First-principles data

compound, space group, case, theory, remark, result, measured
CaSn₄, "I4/mmm, no. 139", -, r2SCAN meta-GGA, -, ρ0 × λ (∥ c) 11.03 10⁻¹⁶ Ω m², -
RbMgCuSe2, Cmme, -, MS-B86bl, -, calculated E_gap 2.41 eV, -
Cs₂PdH₃Cl, "Amm2, no. 38", -, DFT (PBEsol), -, aggregate shear-wave velocity VS 1.325 km s⁻¹; Debye temperature from elastic constants 150.6 K, -
Zr₂TaIr, "P4₂/mmc, no. 131", on the lattice of Ti2TaIr, HSE06 hybrid DFT, -, calculated E_gap 0.00 eV, -
Al₂B₂P₃Sb, "R3m, no. 160", -, DFT (PBEsol), -, cell volume per atom 17.6 Å^3/atom, -
PbZn₄Se₂Te₃, "R3m, no. 160", -, r2SCAN+SOC, -, calculated lowest direct bandgap 0.632 eV, -
Mg₂Ga₃AlO₈, "R3m, no. 160", -1.5% biaxial strain in the (0001) plane, HSE06 hybrid DFT, -, calculated E_gap 5.12 eV, -
Si₇C, "Amm2, no. 38", -1% biaxial strain in the (010) plane, Tersoff (force field), -, cell volume per atom 16.9 Å^3/atom, -
CdHg₄Se₂STe₂, "Cm, no. 8", -, DFT (PBEsol), -, polycrystalline shear modulus in the Voigt-Reuss-Hill approximation 14.26 GPa; Young's modulus (Voigt–Reuss–Hill average) 38.91 GPa; maximum zone-centre vibrational frequency of the computational cell 244.7 cm⁻¹; formation energy referenced to the Cm phases of CdHg₄Se₃Te₂ and CdHg₄S₃Te₂ 2.463 meV atom⁻¹; Poisson's ratio νH in the Hill approximation 0.365; aggregate compressional wave velocity VP 2.988 km s⁻¹, -
ZrPd₂Ag, "I4/mmm, no. 139", -, HISS, -, cell volume per atom 16.6 Å^3/atom, -
SrCa₃Pt, "Pm3̄m, no. 221", -, r2SCAN meta-GGA, -, electronic density of states near the Fermi level (within about 0.2 eV) 0.650 states/eV per atom; ħω_p (directional average) 3.223 eV; orientationally averaged ρλ figure of merit 23.77 10⁻¹⁶ Ω m², -
SnSiO4, I-4, at 2.5 GPa, LMBJ, -, calculated lowest direct bandgap 6.355 eV, -
Sc₂MoN₄, "Fddd, no. 70", -, DFT (PBEsol), -, mh* (harmonic average over directions) 0.889 m0; polycrystalline shear modulus in the Voigt-Reuss-Hill approximation 57.89 GPa; Young's modulus (Voigt–Reuss–Hill average) 154.1 GPa; maximum zone-centre vibrational frequency of the computational cell 903.3 cm⁻¹; Poisson's ratio νH in the Hill approximation 0.331; aggregate compressional wave velocity VP 7.079 km s⁻¹, -
VRhGe, "F4̄3m, no. 216", -, r2SCAN meta-GGA, -, polycrystalline shear modulus in the Voigt-Reuss-Hill approximation 65.91 GPa; Young's modulus (Voigt–Reuss–Hill average) 176.9 GPa; elastic constant C11 247.6 GPa; elastic constant C12 156.4 GPa; elastic constant C44 84.35 GPa, -
ScSI, "R3̄m, no. 166", -, r2SCAN+D3(BJ), -, cell volume per atom 27.4 Å^3/atom, -
Sn₃Si₇, "I4̄m2, no. 119", +3% uniaxial strain along [110], vdW-DF3-opt2, "doubtful: the average over energy may be far from the value at the Fermi level itself, and can even change the other way", electronic density of states near the Fermi level (within about 0.2 eV) 0.144 states/eV per atom, -
AgZn3InSe5, P1, -, r2SCAN meta-GGA, -, mh* (harmonic average over directions) 0.321 m0; polycrystalline shear modulus in the Voigt-Reuss-Hill approximation 21.94 GPa; Young's modulus (Voigt–Reuss–Hill average) 58.52 GPa; Poisson's ratio νH in the Hill approximation 0.334; aggregate compressional wave velocity VP 4.011 km s⁻¹, -
Sr2CuInO3Se, P4/nmm, -, HSE06 hybrid DFT, -, calculated lowest direct bandgap 1.609 eV, "band gap 1.88 eV (powder, diffuse reflectance)"
Ti₄CO, "P2/m, no. 10", -, r2SCAN meta-GGA, -, cell volume per atom 12.6 Å^3/atom, -
TiPtSi, Pnma, -, PET-OMAD-S (machine-learned potential), -, bulk modulus B0 187 GPa, -
MgZrAuAg, "F4̄3m, no. 216", -, SevenNet-0 (machine-learned potential), -, bulk modulus B0 105 GPa, -
LuNbO4, P2/c, -, r2SCAN meta-GGA, -, cell volume per atom 11.8 Å^3/atom, -
K3HCl2, P-3m1, -, PET-MAD-S 1.6+D3(BJ) (machine-learned potential), -, formation energy from the elements -1.65 eV/atom, -
LiSiNO, "Pmmn, no. 59", -, BLYP, -, cell volume per atom 8.2 Å^3/atom, -